Cl3 Ga2 P3 Sb2 [Pmm2] | DFT (PBEsol) | heat of formation: -0.19 eV atom⁻¹
O2 Zr1 [P42/nmc], -1.2% biaxial strain in the (001) plane | hybrid DFT (HSE06) | calculated VBM–CBM gap: 5.84 eV [experiment: unstrained O2 Zr1 (tetragonal, P42/nmc): band gap 5.8 eV]
P [Cmce], at 2 GPa | PBE+D3(BJ) | cell volume per atom: 16.5 Å³ per atom [experiment: P (Cmce) at ambient pressure: volume 19.03 Å³/atom (293 K, diffraction)]
Cd4 S1 Se2 Te1 [Pm], +1% biaxial strain in the (001) plane | DFT (r2SCAN) | me*: 0.10 m0
Mo1 S2 Se2 Ta1 [P3m1] | PBE+D3(BJ) | density of states within about 0.2 eV of the Fermi energy: 0.433 states/eV per atom
K1 La1 O6 Ti2 [P4/mmm] | DFT (PBEsol) | second-order elastic constant C33: 380.6 GPa | second-order elastic constant C44: 113.4 GPa
Mg2CdZn3O6 [Cm] | DFT (r2SCAN) | me*: 0.25 m0
Cd1 Cu2 Mg1 O4 [R3m] | DFT (PBEsol) | heat of formation: -1.10 eV atom⁻¹
F1 Ni1 V1 [R3m], -2.25% biaxial strain in the (0001) plane, other dimensions held | TPSS | density of states within about 0.2 eV of the Fermi energy: 0.868 states/eV per atom | mean carrier speed at the Fermi energy: 2.964 10⁵ m/s
Au2 Cu1 Sn3 [P-3m1] | DFT (PBEsol) | cell volume per atom: 21.1 Å³ per atom
Se1 Te7 W4 [P3m1], +2% biaxial strain in the (0001) plane, other dimensions held | DFT (LDA) | calculated minimum vertical band gap: 0.459 eV
Se1 Sn1 [F-43m] | DFT (LDA) | energy difference ΔE with respect to the Pnma phase: 360.1 meV atom⁻¹
chalcostibite-type CuSbSe2, +2.4% biaxial strain in the (010) plane, other dimensions held | PBEsol0 | calculated VBM–CBM gap: 1.78 eV [experiment: unstrained CuSbSe2 (Pnma): optical gap 1.05 eV]
Bi1 Na1 S2 [R-3m], at 4.5 GPa | PBE0@PBE | calculated minimum vertical band gap: 2.731 eV [experiment: Bi1 Na1 S2 (alloy, Fm-3m): band gap 1.4 eV (nanostructure, optical absorption)]
TaZn2 [P63/mmc], +1% biaxial strain in the (0001) plane | DFT (PBE) | lattice parameter a: 5.111 Å | c: 8.054 Å | density ρ: 11.36 g/cm3 | mean nearest-neighbour (NN) spacing: 2.621 Å | minimum first-shell distance around Ta: 2.914 Å | maximum distance from Ta to its first-shell neighbors: 3.154 Å [experiment: unstrained TaZn2 (MgZn2 type (C14), P63/mmc): a = 5.07, c = 8.21 Å]
Cs4Pb3GeBr12 [Im-3m] | DFT (PBEsol) | me*: 0.18 m0
Fe3Co [Pm-3m], on the lattice of Fe3Pt | DFT (PBE) | mean nearest-neighbour (NN) spacing: 2.648 Å | average Co-site bond length (12 nearest neighbors): 2.648 Å
P1 Pb1 S1 Y1 [P4/mmm], -1.2% biaxial strain in the (001) plane | DFT (r2SCAN) (remark: doubtful) | density of states within about 0.2 eV of the Fermi energy: 0.037 states/eV per atom
Ge1 O6 Si2 [C2], -1% uniaxial strain along [100] | rigid-ion Morse (force field) | elastic strain energy: 0.250 meV atom⁻¹ | uniaxial stress (+ tensile, − compressive): -0.565 GPa
O3 Pb1 Zr1 [P4mm] | rev-vdW-DF2 | lowest zone-center optical phonon frequency (negative if imaginary): -54.08 1/cm
Lu1 Mo2 V1 [P2/m] | SevenNet-l3i5 (machine-learned potential) | cell volume per atom: 17.4 Å³ per atom
Hg2 Te3 Zn1 [Imm2] | DFT (r2SCAN) (remark: without LO-TO splitting) | ω_max(Γ): 170 1/cm
Fe4 La1 Si4 Zr1 [C2/m] | DFT (PBEsol) | calculated VBM–CBM gap: 0.00 eV
HfNbAlC [P-6m2] | DFT (r2SCAN) | density of states within about 0.4 eV of the Fermi energy: 0.346 states/eV per atom
PbSnAs2 [R3m] | PET-OMat-S+D3(BJ) (machine-learned potential) | second-order elastic constant C11: 55.99 GPa | second-order elastic constant C12: 19.98 GPa | second-order elastic constant C13: 14.53 GPa | second-order elastic constant C33: 35.22 GPa | second-order elastic constant C44: -10.92 GPa
Al2 As1 Sb1 [P-4m2] | DFT (PBE) (remark: without LO-TO splitting) | ω_max(Γ): 350 1/cm
Ge1 Si5 [P3m1], at 2 GPa | DFT (PBE) | cell volume per atom: 20.5 Å³ per atom
Ga1 In1 P1 Sb1 [P3m1], on the lattice of InGaAsSb | PET-OMat-S (machine-learned potential) | lowest zone-center optical phonon frequency (negative if imaginary): 46.97 1/cm
antiperovskite Mn3GaC | DFT (r2SCAN) (remark: doubtful) | Voigt–Reuss–Hill shear modulus: 86.80 GPa | Hill-averaged Young's modulus: 212.1 GPa | second-order elastic constant C11: 271.9 GPa | second-order elastic constant C12: 54.44 GPa | second-order elastic constant C44: 74.62 GPa | ν (Hill average): 0.222
wolframite-type InVO4 | DFT (PBEsol) | density ρ: 5.793 g/cm3 | mean nearest-neighbour (NN) spacing: 1.838 Å | lattice parameter a: 4.739 Å | b-axis length: 5.633 Å | c: 4.938 Å | conventional unit cell angle β: 92.11 ° [experiment: InVO4 (phase not stated): density 4.61 g/cm³ (crystalline phase)]
Mg2Er3Cr13 [R-3m] | DFT (PBE) | cell volume per atom: 15.1 Å³ per atom
La1 N1 O2 Ti1 [Pmma], at 15 GPa | hybrid DFT (HSE06) | calculated minimum vertical band gap: 1.718 eV